Computed values

α-Ta2C [P-3m1, No. 164], at 9 GPa by DFT (PBEsol) (remark: without LO-TO splitting) → highest phonon wavenumber at q = 0 (without LO–TO splitting) 691 1/cm
marcasite-type FeSe2, +2.4% biaxial strain in the (100) plane by PET-MAD-S 1.6 (machine-learned potential) → energy relative to the unstrained structure 14.52 meV atom⁻¹, average in-plane stress (σ_xx + σ_yy)/2 (tensile > 0) 5.595 GPa
rutile SnO2 [P42/mnm] by DFT (PBEsol) → reciprocal of the direction-averaged inverse hole effective mass 1.415 m_0
β-brass (CuZn) [Pm-3m], -2% biaxial strain in the (111) plane by MACE-MPA-0 (machine-learned potential) → lowest zone-centre optic mode frequency (negative when imaginary) 184.5 1/cm
trigonal Mg3Sb2, at 4 GPa by revTPSS (remark: doubtful: the gap is so narrow that the bands may be crossed or inverted) → calculated minimum vertical band gap 1.353 eV
rhombohedral VZrC2 [R3m, No. 160] by DFT (PBEsol) → lowest zone-centre optic mode frequency (negative when imaginary) 139.5 1/cm
tetragonal CuNi [P4/mmm, No. 123], on the lattice of IrCu by DFT (PBEsol) (remark: without LO-TO splitting) → highest phonon wavenumber at q = 0 (without LO–TO splitting) 192 1/cm
B2 CdAg by r2SCAN meta-GGA → density of states N(E) averaged over approximately E_F ± 0.2 eV 0.241 states/eV per atom, mean Fermi velocity ⟨v_F⟩ 16.16 10⁵ m/s, orientationally averaged unscreened plasma frequency 9.327 eV, ρ_0λ averaged over transport directions 9.028 10⁻¹⁶ Ω m²
CsCl-type RuTi, at 9 GPa by r2SCAN meta-GGA → calculated bandgap energy 0.00 eV [measured: RuTi (B2, Pm-3m) at ambient pressure: band gap = 0 eV (a metal, no gap)]
cubic ordered Zr0.25Ti0.75C [Pm-3m, No. 221] by PET-OMAD-S (machine-learned potential) → B_0 228 GPa
beta-Sn, +2.4% biaxial strain in the (001) plane, other dimensions held by GFN1-xTB (tight binding) → lowest zone-centre optic mode frequency (negative when imaginary) -53.44 1/cm
trigonal ZrMo2CN2 [P3m1, No. 156] by WC (remark: doubtful: it includes the strain energy of another functional's geometry) → E_form -0.63 eV per atom
wurtzite BP by PBE0@PBE → calculated minimum vertical band gap 4.264 eV [measured: BP (F-43m): smallest direct gap = 4.25 eV (film, photo- and electroreflectance)]
TiMo2 [I4/mmm] by r2SCAN meta-GGA → lowest zone-centre optic mode frequency (negative when imaginary) 220.8 1/cm
hexagonal Laves phase Os2Y by DFT (PBEsol) (remark: without LO-TO splitting) → highest phonon wavenumber at q = 0 (without LO–TO splitting) 219 1/cm
wurtzite ZnO [P63mc], -2.4% biaxial strain in the (0001) plane by rigid-ion Morse (force field) → energy relative to the unstrained structure 8.653 meV atom⁻¹, average in-plane stress (σ_xx + σ_yy)/2 (tensile > 0) -5.147 GPa